First-principles data

rVV10 run on HfSSe₃Zr (P2/m), neutral vacancy on the Se sublattice (site 3 of 3), cell size N_atoms = 24 (remark: doubtful: the moment doesn't fit the electron count, so bands are partly filled on this k-mesh) finished: net magnetic moment of the simulation cell (spin only) = 1.601 μ_B, largest on-site spin moment = 0.251 μ_B
r²SCAN run on Ag₂Au₆Mn (C2/m) (remark: doubtful: it includes the strain energy of another functional's geometry) finished: enthalpy of formation = -0.14 eV/atom
PET-MAD-S 1.6+D3(BJ) (machine-learned potential) run on HfS₆Zr₂ (R3̄), substitutional Nb impurity at the Hf site, 1/4 substitution finished: ΔE_sub = 2.06 eV
rVV10 run on MnS₆Te₂ (C2/m), neutral Mn-on-Te antisite defect, 27-atom supercell, elemental reference states finished: defect formation energy = -1.60 eV
HSE06 run on HfNi4P2 (P42/mnm), (001) surface, 7.1 Å film (remark: doubtful: it includes the strain energy of another functional's geometry) finished: surface energy = 2.07 J/m^2
r²SCAN run on Pd₉Sb₂Ta (P4/mmm) finished: mean density of states in a window of roughly ±0.4 eV centred on EF = 0.492 states/eV per atom
SCAN+rVV10 run on tetragonal BaO₂ (I4/mmm), substitutional Al impurity at the O site, 1/32 substitution finished: net magnetic moment of the simulation cell (spin only) = 0.998 μ_B, largest on-site spin moment = 0.096 μ_B
SevenNet-l3i5 (machine-learned potential) run on AsHfSbZr (P3̄m1), neutral vacancy on the As sublattice (next to 6 Hf), 32-atom supercell, elemental reference states finished: defect formation energy = 3.26 eV
r²SCAN run on LiAg3Ru2O6 (C2/m) finished: mean atomic volume = 12.2 Å3/atom [observed: volume = 12.36 Å³/atom (298 K, diffraction)]
OFR2 run on TiTa4C4 (I4/m) finished: mean density of states in a window of roughly ±0.4 eV centred on EF = 0.398 states/eV per atom
HSE06 run on AsBiGa₂ (I4̄2d), substitutional Ge impurity at the Bi site, 25% Ge substitution finished: calculated energy gap between occupied and unoccupied states = 0.000 eV
LDA (VWN) run on TiCrP (P-62m) finished: mean density of states in a window of roughly ±0.4 eV centred on EF = 0.613 states/eV per atom
r²SCAN run on Sr4CaCdN2Bi2 (P4/mmm) finished: single-crystal elastic constant C44 = 44.72 GPa, Voigt-Reuss-Hill Poisson ratio ν_VRH = 0.196, vL (polycrystal) = 4.204 km s⁻¹, S-wave velocity of the polycrystalline material = 2.586 km s⁻¹, elastic Debye temperature θD = 285.9 K
PBEsol run on Mg₆PtRh₂ (P3̄m1), substitutional Zn impurity at the Pt site, 1/4 substitution finished: mean density of states in a window of roughly ±0.4 eV centred on EF = 0.385 states/eV per atom
HSE06 run on BK₂LiO₃ (C2), substitutional Hg impurity at the B site, 1/4 substitution finished: calculated width of the largest electronic gap close to EF = 2.534 eV, calculated energy gap between occupied and unoccupied states = 1.982 eV, net magnetic moment of the simulation cell (spin only) = 1 μ_B, largest on-site spin moment = 0.734 μ_B
SCAN+rVV10 run on AlGa₄N₂P₃ (R3m), (112̄0) slab, 5.4 Å thin film finished: CBM depth below vacuum = 4.45 eV